Simulation summary

* Fe$_3$Sn (P6$_3$/mmc), spins ferromagnetic: DFT (r2SCAN) magnetization M 1.89 Bohr magnetons per atom; vs measured: Fe3Sn (P63/mmc): saturation moment per atom = 1.7 μB (single crystal, 2 K, SQUID magnetometry)
* Sr$_2$TiRuO$_6$ (I4/m), +3% uniaxial strain along [001]: DFT (PBEsol) magnetization M 0.20 Bohr magnetons per atom
* MnSnNP (P3m1): DFT (PBEsol) magnetization M 0.47 Bohr magnetons per atom
* TiCrO$_2$Cl$_2$ (Pmm2): rVV10 magnetization M 0.67 Bohr magnetons per atom
* CsCl-type cobalt monosilicide (Pm-3m): DFT (PBE) magnetization M 0.27 Bohr magnetons per atom
* TaRuCoNi (F-43m): LDA (VWN) magnetization M 0.47 Bohr magnetons per atom
* MnTi$_2$ZrO$_6$ (R3): DFT (PBEsol) (remark: doubtful) magnetization M 0.30 Bohr magnetons per atom
* LaZnFeO4 (R3m): DFT (PBEsol) magnetization M 0.57 Bohr magnetons per atom
* Mn2As (P4/nmm), spins ferromagnetic: DFT (PBEsol) magnetization M 1.62 Bohr magnetons per atom
* MnSe (I-4m2), +2% biaxial strain in the (110) plane: DFT (PBE) magnetization M 0.00 Bohr magnetons per atom
* TaCrC$_2$ (R-3m), on the lattice of TaWC2: DFT (LDA) magnetization M 0.39 Bohr magnetons per atom
* Mn2FePd3 (Cmmm): DFT (PBEsol) magnetization M 1.94 Bohr magnetons per atom
* Ti$_3$Co$_3$Ge$_2$Si (P-62m): DFT (LDA) magnetization M 0.00 Bohr magnetons per atom
* MnNiF$_4$ (P4/nbm): vdW-DF2 magnetization M 0.50 Bohr magnetons per atom
* copper iron selenide (CuFeSe$_2$) (R-3m), started as C2/m: PW91 magnetization M 0.64 Bohr magnetons per atom
* CoZnO$_2$ (P3m1), +2.4% biaxial strain in the (0001) plane, other dimensions held: DFT (PBEsol) magnetization M 0.75 Bohr magnetons per atom